Calculated properties

| Compound | Space group | System | Theory | Remark | Result | experiment |
|---|---|---|---|---|---|---|
| Al6PAs4Sb | R3 | - | PBE+D3 | doubtful: it includes the strain energy of another functional's geometry | formation energy from the elements -0.43 eV/atom | - |
| BaCaF2Cl2 | No. 160 | - | PBEsol | - | ρ 3.377 g cm⁻³; mean nearest-neighbour (NN) spacing 2.574 Å; cell length a 4.159 Å; unit cell dimension c 28.19 Å; average distance from the Cl site to its first coordination shell 3.155 Å | - |
| Mg2PI | No. 156 | - | PET-OMAD-S (machine-learned potential) | - | mean atomic volume 29.5 Å³ per atom | - |
| Cu2AlGaO4 | Imm2 | - | r2SCAN | - | CBM effective mass 0.57 m_e | - |
| RbLaO2 | No. 166 | - | PBEsol | - | CBM effective mass 0.66 m_e | - |
| rock-salt lead monoselenide | - | - | PBE | - | formation energy from the elements -0.57 eV/atom | formation enthalpy -0.5332 eV/atom (298 K) |
| CoAuCu | No. 156 | at p = 7.5 GPa | PET-OMat-S (machine-learned potential) | - | mean atomic volume 13.3 Å³ per atom | - |
| GeSi2O6 | No. 21 | - | PBE | - | calculated direct band gap 4.442 eV | - |
| eta2-AlCu | - | starting from the C2/m structure | MACE-MPA-0 (machine-learned potential) | - | energy difference ΔE with respect to the P-1 phase 0.00 meV atom⁻¹ | - |
| NbNi9Al2 | No. 123 | - | PBE | - | maximum local spin moment 0.050 μ_B | - |
| FeCoSi4 | No. 166 | - | PET-OMat-S (machine-learned potential) | - | B_0 131 GPa | - |
| platinous sulfide (PtS) | No. 131 | (001) biaxial strain, ε = -0.75% | GFN1-xTB (tight binding) | doubtful: it relaxed to a cell whose proportions differ from the given one's by over 8% | mean atomic volume 18.5 Å³ per atom | unstrained PtS (P42/mmc): volume 18.36 Å³/atom (diffraction) |
| magnesium orthogermanate (Mg2GeO4) | No. 164 | - | PBE | without LO-TO splitting | highest optical phonon frequency at Γ 748 cm^-1 | Mg2GeO4 (Fd-3m): highest zone-centre phonon 777 cm⁻¹ (powder, Raman) |
| Zn2SSe | P3m1 | +4.5% biaxial strain in the (0001) plane, other dimensions held | Stillinger-Weber (force field) | - | strain energy E_s 46.22 meV atom⁻¹; half-trace of the in-plane stress tensor (compression negative) 7.253 GPa | - |
| WMo3S4Te4 | P3m1 | -0.75% uniaxial strain along [11-20] | rev-vdW-DF2 | - | average lateral strain 0.153 % | - |
| delafossite CuRhO2 | - | +1.6% strain applied along the [1-100] axis | HSE06 | - | calculated direct band gap 3.029 eV | - |
| zinc-blende GeC | F-43m | - | PET-MAD-S 1.6+D3(BJ) (machine-learned potential) | - | B_0 184 GPa | - |
| alpha-quartz silicon(IV) oxide | - | (0001) biaxial strain, ε = +2% | PET-OMat-S+D3(BJ) (machine-learned potential) | - | strain energy E_s 2.915 meV atom⁻¹; half-trace of the in-plane stress tensor (compression negative) 1.825 GPa | - |
| WReO6 | P4/mmm | at 8 GPa | PET-OMat-S (machine-learned potential) | - | mean atomic volume 13.6 Å³ per atom | - |
| WC-type tantalum(IV) carbide | - | - | LDA | without LO-TO splitting | highest optical phonon frequency at Γ 535 cm^-1 | - |
| Mo3W5N8 | C2/m | -2.4% uniaxial strain along [001] | MACE-MPA-0 (machine-learned potential) | - | mean atomic volume 9.8 Å³ per atom | - |
| ScB6N7 | No. 42 | - | LDA | doubtful: it includes the strain energy of another functional's geometry | formation energy from the elements -1.35 eV/atom | - |
| Al3PAs2 | I-4m2 | +2.4% uniaxial strain along [001] | GW (G0W0 from PBE) | - | calculated direct band gap 2.539 eV | - |
| CoBr2 | - | sheet | MS2 | - | ionization energy 6.12 eV | - |